At the rev-vdW-DF2 level, BaMg₂AuZn [I4mm] shows an E_f of -0.42 eV per atom. At the DFT (r2SCAN) level, HfSn2 [Cmcm] (-2.25% biaxial strain in the (001) plane) shows a frequency of the lowest Γ-point optical mode (negative values denote imaginary frequencies) of 59.58 cm^-1. According to optB88-vdW, MgMn2O8 [P-3m1] has an E_f of -1.78 eV per atom. At the SevenNet-0 (machine-learned potential) level, HfTaNbC₃ [Imm2] shows an E_f of -0.76 eV per atom. According to PET-OMAD-S (machine-learned potential), Sc₄SiSe₃ [I4/mmm] (uniaxial [100] strain of -1%) has a frequency of the lowest Γ-point optical mode (negative values denote imaginary frequencies) of 91.38 cm^-1. According to WC, Ru₃PtAl₄ [Pmmm] has an average DOS within approximately ±0.2 eV of the Fermi level of 0.547 states/eV per atom. According to hybrid DFT (HSE06), NaIrS₂ [R3̄m] has a calculated minimum direct band gap of 2.304 eV. According to BEEF-vdW, Cu₃Nb₂O₈ [P1̄] (remark: not the ground state) has an average DOS within approximately ±0.4 eV of the Fermi level of 0.227 states/eV per atom, a spin polarization near EF of -6.58 % and a highest spin magnetic moment among all atomic sites of 0.582 μ_B. Measurements on it find an ordered moment of 0.89 μB (triclinic, polar helicoidal magnetic phase, powder, for Cu, 1.6 K). At the r2SCAN+D3(BJ) level, pilsenite (Bi4Te3) [R-3m] (at 1.5 GPa) (remark: without LO-TO splitting) shows a maximum zone-center phonon frequency (no LO-TO splitting) of 142 cm^-1. Experimentally, Bi4Te3 (R-3m) has a highest zone-centre phonon of 132.2 cm⁻¹ (film, 50 nm, Raman). According to PET-MAD-S 1.6 (machine-learned potential), Ta₂GaC [R3m] has a C44 of 116.2 GPa, a VRH Poisson's ratio of 0.258, a longitudinal wave speed cL in a polycrystal of 4.806 km/s, a speed of sound (shear waves, polycrystal) of 2.746 km/s and a θD from the mean sound velocity of 376.1 K. At the hybrid DFT (HSE06) level, Zr₃NiCu₂Al₃ [P6̄2m] shows an E_f of -0.56 eV per atom. At the DFT (r2SCAN) level, Ba2LaPt3Sn3 [R32] shows a ρ of 8.924 g/cm3, an average nearest-neighbor distance of 2.939 Å, a cell parameter a of 8.068 Å, a lattice parameter c of 13.42 Å, an average bond length from Ba to its 12 closest atoms of 3.500 Å and an average bond length from La to its 12 closest atoms of 3.492 Å. At the MACE-MPA-0 (machine-learned potential) level, BaMn₂Bi₂ [I4/mmm] (at 0.5 gigapascals) (remark: without LO-TO splitting) shows a maximum zone-center phonon frequency (no LO-TO splitting) of 157 cm^-1. According to DFT-PBEsol, Sn₄GeSi₃ [R3m] (remark: doubtful) has an average DOS within approximately ±0.2 eV of the Fermi level of 0.221 states/eV per atom. According to DFT-PBEsol, Cs2VI3F [Immm] (+1% uniaxial strain along [010]) has a mean atomic volume of 35.1 Å^3/atom. At the MACE-MPA-0 (machine-learned potential) level, spinel MgV₂O₄ (+2% biaxial strain parallel to (001)) (remark: not the ground state; without LO-TO splitting) shows a maximum zone-center phonon frequency (no LO-TO splitting) of 562 cm^-1.